Computed values

Crystal, Space group, Case, Functional, Remark, Magnetic moment per atom [μ_B/atom], lab value
LiMgCr3O7, P21/m, -, r2SCAN meta-GGA, -, 0.58, -
CoMnNi, P3m1, on the lattice of CoPtNi, DFT (PBEsol), doubtful, 1.81, -
Sc9W4Co, P63/mmc, -, DFT (PBE), -, 0.00, -
VTiO4, I-4m2, -1% isotropic strain within the (110) plane, DFT (PBE), -, 0.16, -
AgCrSe2, R3m, -, PBE0, -, 0.75, "saturation moment per atom = 0.7 μB (hexagonal delafossite-type, polar R3m, single crystal, in a saturating field, pulsed-field magnetization)"
Co2PCl, R3m, -, rev-vdW-DF2, -, 0.37, -
FeLiPO4, Fdd2, -, PBE+D2, -, 0.57, "FeLiPO4 (orthorhombic olivine, Pnma): saturation moment per atom = 0.6286 μB (single crystal, in a saturating field, 5 K, pulsed-field magnetization)"
SnGaMn6, P-6m2, FM, AM05, -, 1.04, -
σ-Ni2P2O7, -, -, DFT (PBEsol), not the ground state, 0.36, -
PtPd2Fe, Pmmm, -, AM05, -, 0.98, -
TiV3O8, P2/m, -, DFT (PBEsol), -, 0.25, -
CrLa2MgO6, R-3, -, PBE+U, -, 0.20, -